Computed values

- ZrNbSe4 (space group P2/m), -3% uniaxial strain along [001]: r²SCAN+rVV10 density of states within about 0.2 eV of the Fermi level 0.419 states/eV per atom, energy relative to the unstrained cell 8.508 meV/atom, uniaxial stress, positive in tension -3.753 GPa
- pyrite-type GeN2 (space group Pa-3), +0.5% biaxial strain in the (001) plane: HSEsol calculated smallest direct gap 4.234 eV
- PdO2F2 (space group No. 2): HSE06+D3 lattice constant a 4.856 Å, lattice constant b 5.378 Å, lattice constant c 5.636 Å, density 4.567 g/cm³, mean distance to the nearest neighbour 1.693 Å, shortest distance from F to its first shell of neighbours 1.972 Å
- RuO4 (space group No. 15), pressurized to 1.5 GPa: ωB97X calculated smallest direct gap 8.657 eV, median energy of the optical transitions 11.89 eV
- monoclinic Ag2CO3, uniaxially strained by +2% along [001], zero transverse strain: DFT-PBEsol (remark: doubtful: it relaxed to a cell whose proportions differ from the given one's by over 8%) calculated band gap 0.5 eV [measured: unstrained Ag2CO3 (monoclinic, P21/m): band gap 2.36 eV (powder, UV-vis diffuse reflectance)]
- FeNi4Cu2 (space group C2/m): DFT-r2SCAN formation energy 0.0 eV/atom
- BaPt2P (space group I41/amd): DFT-PBEsol density of states within about 0.2 eV of the Fermi level 0.355 states/eV per atom, shear modulus (Hill average) 21.41 GPa, Young's modulus (Hill average) 59.73 GPa, elastic constant C11 151.6 GPa, elastic constant C12 35.88 GPa, elastic constant C13 71.82 GPa
- HgIn4As4S (space group No. 160), cell parameters taken from HgIn4As4Se: SOGGA calculated band gap 0.0 eV